## AlInSrSe4 (P4/nbm)
r²SCAN+rVV10, without spin-orbit coupling, at 300 K results
DOS effective mass of electrons mde: 0.31 m_0
valence-band DOS effective mass: 3.04 m_0

## orthorhombic CrGdO3
r²SCAN+U+rVV10, without spin-orbit coupling, at 300 K results
DOS effective mass of electrons mde: 4.81 m_0
valence-band DOS effective mass: 7.28 m_0

## beta-SnSe (Cmcm)
r²SCAN results
DOS effective mass of electrons mde: 0.58 m_0
valence-band DOS effective mass: 0.23 m_0
average hole effective mass (r2SCAN): 0.12 m_0
smallest vertical gap to the next band up among states near the conduction band edge: 2.15 eV
minimum directional electron effective mass: 0.07 m_0
m*e along the heaviest axis: 2.10 m_0
measured: SnSe (orthorhombic Pnma (layered, black-phosphorus-like)): hole mass 0.2 m_e (Shubnikov-de Haas oscillations)

## tetragonal MoSrO4
r²SCAN+rVV10 results
DOS effective mass of electrons mde: 3.04 m_0
valence-band DOS effective mass: 6.44 m_0
smallest vertical gap to the next band up among states near the conduction band edge: 0.09 eV
minimum directional electron effective mass: 2.24 m_0
m*e along the heaviest axis: 6.70 m_0
absolute CBM offset between spin channels: 0.00 eV

## CaAl2Si2-type Mg2BaAs2
r²SCAN, without spin-orbit coupling, at 300 K results
DOS effective mass of electrons mde: 1.29 m_0
valence-band DOS effective mass: 1.36 m_0

## pyrite-type RuS2 (Pa-3)
r²SCAN, without spin-orbit coupling, at 300 K results
DOS effective mass of electrons mde: 0.38 m_0
valence-band DOS effective mass: 6.41 m_0

## Ba3As2O8 (R-3m)
r²SCAN results
DOS effective mass of electrons mde: 0.44 m_0
valence-band DOS effective mass: 6.07 m_0
smallest vertical gap to the next band up among states near the conduction band edge: 0.67 eV
minimum directional electron effective mass: 0.39 m_0
m*e along the heaviest axis: 0.47 m_0
absolute CBM offset between spin channels: 0.00 eV

## Sr2GeS4 (P2_1/m)
r²SCAN results
DOS effective mass of electrons mde: 1.12 m_0
valence-band DOS effective mass: 1.59 m_0
smallest vertical gap to the next band up among states near the conduction band edge: 0.13 eV
minimum directional electron effective mass: 0.61 m_0
m*e along the heaviest axis: 2.04 m_0
absolute CBM offset between spin channels: 0.00 eV

## MgMo2O4 (Fd-3m)
r²SCAN+U+rVV10, without spin-orbit coupling, at 300 K results
DOS effective mass of electrons mde: 0.51 m_0
valence-band DOS effective mass: 2.27 m_0

## WZ GaAs
r²SCAN+rVV10 results
DOS effective mass of electrons mde: 0.09 m_0
valence-band DOS effective mass: 0.86 m_0
smallest vertical gap to the next band up among states near the conduction band edge: 0.01 eV
minimum directional electron effective mass: 0.08 m_0
m*e along the heaviest axis: 0.13 m_0
absolute CBM offset between spin channels: 0.00 eV
measured: GaAs (cubic, F-43m): electron mass 0.067 m_e (300 K)

## ZnBeSi2N4 (Pc)
r²SCAN results
DOS effective mass of electrons mde: 0.40 m_0
valence-band DOS effective mass: 3.92 m_0
smallest vertical gap to the next band up among states near the conduction band edge: 0.99 eV
minimum directional electron effective mass: 0.39 m_0
m*e along the heaviest axis: 0.44 m_0
absolute CBM offset between spin channels: 0.00 eV

## monoclinic LaTaO4 (P21/c)
r²SCAN+rVV10 results
DOS effective mass of electrons mde: 2.19 m_0
valence-band DOS effective mass: 4.49 m_0
smallest vertical gap to the next band up among states near the conduction band edge: 0.00 eV
minimum directional electron effective mass: 0.55 m_0
m*e along the heaviest axis: 3.27 m_0
absolute CBM offset between spin channels: 0.00 eV

## FeSr2SbO6 (C2/m)
r²SCAN+rVV10 results
DOS effective mass of electrons mde: 6.65 m_0
valence-band DOS effective mass: 2.06 m_0
smallest vertical gap to the next band up among states near the conduction band edge: 0.05 eV
minimum directional electron effective mass: 3.03 m_0
absolute CBM offset between spin channels: 0.00 eV
splitting between the lowest and next conduction bands at the conduction band minimum: 0.15 eV

## wurtzite GaN
r²SCAN+rVV10 results
DOS effective mass of electrons mde: 0.19 m_0
valence-band DOS effective mass: 2.39 m_0
smallest vertical gap to the next band up among states near the conduction band edge: 2.41 eV
minimum directional electron effective mass: 0.18 m_0
m*e along the heaviest axis: 0.20 m_0
absolute CBM offset between spin channels: 0.00 eV
measured: electron mass 0.2 m_e (wurtzite)

## BeTe (F-43m)
r²SCAN+rVV10 results
DOS effective mass of electrons mde: 1.02 m_0
valence-band DOS effective mass: 1.39 m_0
smallest vertical gap to the next band up among states near the conduction band edge: 0.66 eV
minimum directional electron effective mass: 0.37 m_0
m*e along the heaviest axis: 0.37 m_0
absolute CBM offset between spin channels: 0.00 eV

## cubic CdO2 (Pa-3)
r²SCAN, without spin-orbit coupling, at 300 K results
DOS effective mass of electrons mde: 9.37 m_0
valence-band DOS effective mass: 2.60 m_0

## TbIBr2 (C2/m)
r²SCAN results
DOS effective mass of electrons mde: 0.95 m_0
valence-band DOS effective mass: 1.67 m_0
smallest vertical gap to the next band up among states near the conduction band edge: 0.36 eV
minimum directional electron effective mass: 0.66 m_0
m*e along the heaviest axis: 2.29 m_0
absolute CBM offset between spin channels: 0.00 eV

## kyanite (Al2SiO5) (P-1)
r²SCAN, without spin-orbit coupling, at 300 K results
DOS effective mass of electrons mde: 0.42 m_0
valence-band DOS effective mass: 4.59 m_0

## TlNaS3 (Cm)
r²SCAN+rVV10, without spin-orbit coupling, at 300 K results
DOS effective mass of electrons mde: 0.70 m_0
valence-band DOS effective mass: 3.84 m_0

## CoCu2Sr2O2S2 (I4/mmm)
r²SCAN+rVV10 results
DOS effective mass of electrons mde: 0.66 m_0
valence-band DOS effective mass: 8.33 m_0
smallest vertical gap to the next band up among states near the conduction band edge: 0.04 eV
minimum directional electron effective mass: 0.68 m_0
m*e along the heaviest axis: 1.11 m_0
absolute CBM offset between spin channels: 0.00 eV

## InGaAl2O6 (C2/c)
r²SCAN results
DOS effective mass of electrons mde: 0.35 m_0
valence-band DOS effective mass: 3.03 m_0
smallest vertical gap to the next band up among states near the conduction band edge: 2.65 eV
minimum directional electron effective mass: 0.34 m_0
m*e along the heaviest axis: 0.38 m_0
absolute CBM offset between spin channels: 0.00 eV

## SnAu2O3 (P2_12_12_1)
r²SCAN results
DOS effective mass of electrons mde: 2.56 m_0
valence-band DOS effective mass: 2.37 m_0
smallest vertical gap to the next band up among states near the conduction band edge: 0.00 eV
minimum directional electron effective mass: 0.55 m_0
m*e along the heaviest axis: 5.32 m_0
absolute CBM offset between spin channels: 0.00 eV

## cubic W2HfO8
r²SCAN+rVV10 results
DOS effective mass of electrons mde: 11.09 m_0
valence-band DOS effective mass: 11.10 m_0
smallest vertical gap to the next band up among states near the conduction band edge: 0.00 eV
minimum directional electron effective mass: 3.78 m_0
m*e along the heaviest axis: 3.78 m_0
absolute CBM offset between spin channels: 0.00 eV

## TbKS2 (R-3m)
r²SCAN results
DOS effective mass of electrons mde: 1.39 m_0
valence-band DOS effective mass: 1.67 m_0
smallest vertical gap to the next band up among states near the conduction band edge: 2.62 eV
minimum directional electron effective mass: 0.49 m_0
m*e along the heaviest axis: 0.73 m_0
absolute CBM offset between spin channels: 0.00 eV

## Ba2Bi2O5 (P21/c)
r²SCAN results
DOS effective mass of electrons mde: 0.62 m_0
valence-band DOS effective mass: 1.74 m_0
smallest vertical gap to the next band up among states near the conduction band edge: 0.95 eV
minimum directional electron effective mass: 0.45 m_0
m*e along the heaviest axis: 0.77 m_0
absolute CBM offset between spin channels: 0.00 eV

## Ag2GaAlO4 (P-3m1)
r²SCAN results
DOS effective mass of electrons mde: 0.46 m_0
valence-band DOS effective mass: 12.41 m_0
smallest vertical gap to the next band up among states near the conduction band edge: 1.72 eV
minimum directional electron effective mass: 0.27 m_0
m*e along the heaviest axis: 0.63 m_0
absolute CBM offset between spin channels: 0.00 eV

## CdMgSe2 (Pna2_1)
r²SCAN+rVV10, without spin-orbit coupling, at 300 K results
DOS effective mass of electrons mde: 0.18 m_0
valence-band DOS effective mass: 2.59 m_0

## ZrTl2O3 (P2_1/m)
r²SCAN results
DOS effective mass of electrons mde: 0.80 m_0
valence-band DOS effective mass: 3.64 m_0
average hole effective mass (r2SCAN): 1.00 m_0
smallest vertical gap to the next band up among states near the conduction band edge: 0.00 eV
minimum directional electron effective mass: 0.15 m_0
m*e along the heaviest axis: 1.32 m_0

## SrAs2O6 (P-31m)
r²SCAN+rVV10 results
DOS effective mass of electrons mde: 0.47 m_0
valence-band DOS effective mass: 16.70 m_0
smallest vertical gap to the next band up among states near the conduction band edge: 1.65 eV
minimum directional electron effective mass: 0.43 m_0
m*e along the heaviest axis: 0.62 m_0
absolute CBM offset between spin channels: 0.00 eV

## Cu2SrSiS4 (P3_121)
a calculation of effective masses (r²SCAN on HSE06's structure, without spin-orbit coupling) results
DOS effective mass of electrons mde: 0.57 m_0
valence-band DOS effective mass: 1.98 m_0
average effective mass of holes: 1.62 m_0
smallest vertical gap to the next band up among states near the conduction band edge: 0.00 eV
minimum directional electron effective mass: 0.43 m_0
m*e along the heaviest axis: 0.57 m_0

## Al4PbCaO8 (Imm2)
r²SCAN+rVV10 results
DOS effective mass of electrons mde: 3.45 m_0
valence-band DOS effective mass: 8.99 m_0
smallest vertical gap to the next band up among states near the conduction band edge: 0.87 eV
minimum directional electron effective mass: 0.87 m_0
m*e along the heaviest axis: 3.01 m_0
absolute CBM offset between spin channels: 0.00 eV

## PtRb2C2 (P-3m1)
r²SCAN results
DOS effective mass of electrons mde: 1.00 m_0
valence-band DOS effective mass: 10.80 m_0
smallest vertical gap to the next band up among states near the conduction band edge: 0.89 eV
minimum directional electron effective mass: 0.14 m_0
m*e along the heaviest axis: 0.94 m_0
absolute CBM offset between spin channels: 0.00 eV